Calculated properties

## LuYH2O2S2 [No. 6], (001)-plane biaxial strain: -1.2%
r²SCAN results
cell volume per atom: 14.9 Å³ per atom

## Ru3Ti4 [No. 148]
PET-OMat-S (machine-learned potential) results
cell volume per atom: 14.9 Å³ per atom

## TiPt2S2Se4 [P-3m1]
r²SCAN+D3(BJ) results
cell volume per atom: 20.9 Å³ per atom

## MnTiO4 [No. 14], (001)-plane biaxial strain: -1%
SevenNet-0 (machine-learned potential) results
cell volume per atom: 10.1 Å³ per atom

## Sc5Sb4Te [No. 87]
r²SCAN results
cell volume per atom: 25.4 Å³ per atom

## hcp molybdenum
r²SCAN-L results
cell volume per atom: 16.1 Å³ per atom
measured: Mo (Im-3m): volume = 15.59 Å³/atom (diffraction)

## Na4C4P3N [No. 42], chemically ordered, Fmm2
HSE results
cell volume per atom: 22.5 Å³ per atom

## Cd3BeTe4 [No. 121]
GGA-PBEsol results
cell volume per atom: 30.4 Å³ per atom

## GaNiZr [No. 189]
GGA-PBEsol results
cell volume per atom: 15.2 Å³ per atom

## TiMnPtTl [F-43m]
PET-OMat-S (machine-learned potential) results
cell volume per atom: 17.0 Å³ per atom

## Te2I (ditellurium iodide) [No. 12]
rev-vdW-DF2 results
cell volume per atom: 38.1 Å³ per atom
measured: Te2I (Pnma): volume = 35.98 Å³/atom (diffraction)

## TaYCdSrO6 [No. 216]
r²SCAN results
cell volume per atom: 14.0 Å³ per atom

## ZnMoO4 (zinc molybdate) [No. 13]
PET-OMat-S (machine-learned potential) results
cell volume per atom: 11.3 Å³ per atom
measured: ZnMoO4 (P-1): volume = 14.27 Å³/atom (diffraction)

## ordered RuAl1.5Ga0.5 [No. 5]
vdW-DF3-opt1 results
cell volume per atom: 13.9 Å³ per atom

## In2Au4SbBi [No. 69]
PET-MAD-S 1.6 (machine-learned potential) results
cell volume per atom: 23.7 Å³ per atom

## PtNi3Co2Si6 [No. 6]
r²SCAN results
cell volume per atom: 11.8 Å³ per atom

## α-Sr2VO4 [I4/mmm], -1.5% biaxial strain in the (001) plane
CHGNet 0.3.0 (machine-learned potential) results
cell volume per atom: 13.5 Å³ per atom
measured: unstrained Sr2VO4 (I4/mmm): volume = 13.22 Å³/atom (diffraction)

## AlIn2P2As [No. 8]
r²SCAN results
cell volume per atom: 24.6 Å³ per atom

## C7H8N4Te [No. 4]
MACE-MPA-0+D3(BJ) (machine-learned potential) results
cell volume per atom: 11.4 Å³ per atom

## ZnCu6O8 [No. 225], -1% uniaxial strain parallel to [111]
GGA-PBEsol results
cell volume per atom: 12.2 Å³ per atom

## MgC2 (magnesium acetylide) [No. 136], (001)-plane biaxial strain: +0.8%
PET-OMAD-S (machine-learned potential) results
cell volume per atom: 12.8 Å³ per atom

## AuSbO2 [No. 166]
MACE-MPA-0 (machine-learned potential) results
cell volume per atom: 17.7 Å³ per atom

## Ni6Ga2In [C2/m]
r²SCAN results
cell volume per atom: 12.2 Å³ per atom

## TiSrH4 [No. 166]
r²SCAN results
cell volume per atom: 10.7 Å³ per atom

## C4H4N8O2 [No. 14], at 4.5 GPa
r²SCAN+D4 results
cell volume per atom: 8.4 Å³ per atom
measured: C4H4N8O2 (P21/c) at ambient pressure: volume = 10.03 Å³/atom (153 K, diffraction)

## Zn3CuPt4 [No. 139]
GGA-PBEsol results
cell volume per atom: 13.8 Å³ per atom

## Ni5Zn [No. 155]
r²SCAN results
cell volume per atom: 10.9 Å³ per atom

## RuLaNaCsO6 [No. 216]
GGA-PBEsol results
cell volume per atom: 15.3 Å³ per atom

## AuCaAs [No. 189]
PET-OMAD-S (machine-learned potential) results
cell volume per atom: 20.4 Å³ per atom

## Co2Ge3 [No. 15]
PET-OMat-S (machine-learned potential) results
cell volume per atom: 15.1 Å³ per atom

## tetragonal tungsten trioxide [No. 130], -0.75% uniaxial strain parallel to [001]
PET-OMAD-S (machine-learned potential) results
cell volume per atom: 13.6 Å³ per atom
measured: unstrained WO3 (P4/ncc): volume = 13.74 Å³/atom (diffraction)

## MoTa2O8 [No. 35]
PBEsol+U results
cell volume per atom: 13.8 Å³ per atom